Computed values

1. Ni3RuSi8 (Cmmm): PBE density of states within about 0.4 eV of the Fermi level 0.256 states/eV per atom
2. Pb5HfC3Ge3 (P3m1), pressure: 8 GPa: r2SCAN+rVV10 density of states within about 0.4 eV of the Fermi level 0.383 states/eV per atom
3. AlGa3N3As (P3m1): PBEsol+D3(BJ) density of states within about 0.4 eV of the Fermi level 0.140 states/eV per atom
4. ZrNbTaHfO8 (Cmm2), same cell size and shape as HfTaNbTiO8: PBE (remark: doubtful) density of states within about 0.4 eV of the Fermi level 0.492 states/eV per atom
5. Pt3Mn (P4/mmm): PBEsol (remark: not the ground state) density of states within about 0.4 eV of the Fermi level 0.896 states/eV per atom, largest spin moment on one atom 3.561 μB; vs expt.: Pt3Mn (Pm-3m): ordered moment = 3.6 μB (for Mn)
6. BaFe2Te3 (Cmcm): AM05 density of states within about 0.4 eV of the Fermi level 0.878 states/eV per atom, spin polarisation near the Fermi level -12.92 %, largest spin moment on one atom 2.234 μB
7. Ti2ZrHfSi8 (C222), [100], [001] shear strain component = +1.2%: LAK density of states within about 0.4 eV of the Fermi level 0.307 states/eV per atom
8. SiSn (R3m): PBEsol density of states within about 0.4 eV of the Fermi level 0.168 states/eV per atom
9. Ti2W2S3Se5 (P3m1): LDA density of states within about 0.4 eV of the Fermi level 0.309 states/eV per atom
10. Fe3AlH (Pm-3m), no spin: revPBE density of states within about 0.4 eV of the Fermi level 1.672 states/eV per atom
11. TiReS2Se2 (P3m1): r2SCAN (remark: doubtful) density of states within about 0.4 eV of the Fermi level 0.453 states/eV per atom, spin polarisation near the Fermi level 33.04 %
12. Cu12AlZnBi2 (P-6m2): BLYP density of states within about 0.4 eV of the Fermi level 0.302 states/eV per atom
13. hexagonal cupric selenide, +3% biaxial strain parallel to (0001), zero out-of-plane strain: PBE density of states within about 0.4 eV of the Fermi level 0.424 states/eV per atom, energy relative to the unstrained cell 19.15 meV/atom, mean in-plane stress, positive in tension 4.687 GPa
14. Al5GaV6 (C2/m): PBEsol density of states within about 0.4 eV of the Fermi level 0.697 states/eV per atom
15. NbSnMo2S8 (P-6m2): LDA density of states within about 0.4 eV of the Fermi level 0.260 states/eV per atom
16. dicobalt phosphide (Pnma), (100) biaxial strain, ε = +2.4%: WC (remark: doubtful) density of states within about 0.4 eV of the Fermi level 0.867 states/eV per atom
17. LiVI4, sheet: PBE (remark: not the ground state; doubtful) density of states within about 0.4 eV of the Fermi level 0.573 states/eV per atom
18. BiFePbBaO6 (F-43m), FM spin arrangement: PBEsol (remark: doubtful) density of states within about 0.4 eV of the Fermi level 0.202 states/eV per atom, spin polarisation near the Fermi level -69.34 %
19. Re2Ta2SeTe7 (P3m1), pressure: 4.5 GPa: rVV10 density of states within about 0.4 eV of the Fermi level 0.763 states/eV per atom
20. SbB5P6 (Amm2), same cell size and shape as AlB5P6: LDA density of states within about 0.4 eV of the Fermi level 0.279 states/eV per atom
21. CrTi2N3 (C2/m): r2SCAN density of states within about 0.4 eV of the Fermi level 0.416 states/eV per atom, spin polarisation near the Fermi level -5.00 %, largest spin moment on one atom 2.374 μB
22. Ti2CrMoAl12 (P4/mmm): PBEsol density of states within about 0.4 eV of the Fermi level 0.418 states/eV per atom, spin polarisation near the Fermi level 3.84 %, largest spin moment on one atom 1.772 μB
23. Ti2ZrHfGe4Si4 (C222): optB88-vdW density of states within about 0.4 eV of the Fermi level 0.366 states/eV per atom
24. NbW2MoS8 (Pmm2), -1% biaxial strain in the (010) plane: GFN1-xTB (tight binding) density of states within about 0.4 eV of the Fermi level 0.292 states/eV per atom, energy relative to the unstrained cell 1.946 meV/atom, mean in-plane stress, positive in tension -2.019 GPa
25. W2Nb2ZrHf (Pmma): r2SCAN (remark: doubtful) density of states within about 0.4 eV of the Fermi level 0.821 states/eV per atom
26. Au2La (Imma): PBEsol density of states within about 0.4 eV of the Fermi level 0.697 states/eV per atom, melting point 1268 K; vs expt.: melting point = 1487 K
27. Ag5Ir5YNa (Cmm2), pressure: 3 GPa: PBEsol density of states within about 0.4 eV of the Fermi level 0.625 states/eV per atom
28. MoTiGe4 (P2/c), same cell size and shape as TiMoSi4: PBE density of states within about 0.4 eV of the Fermi level 0.426 states/eV per atom
29. ReMoSe4 (P-3m1), on the lattice of SnMoSe4: optB88-vdW density of states within about 0.4 eV of the Fermi level 0.410 states/eV per atom
30. Mo3TaS8 (Pmm2), uniaxial strain ∥ [001]: -2.4%, transverse dimensions constant: PBE density of states within about 0.4 eV of the Fermi level 0.230 states/eV per atom
31. FeSe (Cmme), +1% biaxial strain in the (001) plane: rev-vdW-DF2 density of states within about 0.4 eV of the Fermi level 0.653 states/eV per atom, largest spin moment on one atom 1.411 μB, energy relative to the unstrained cell 1.154 meV/atom, mean in-plane stress, positive in tension 1.021 GPa
32. NiRu3Si8 (R-3m): PBE density of states within about 0.4 eV of the Fermi level 0.427 states/eV per atom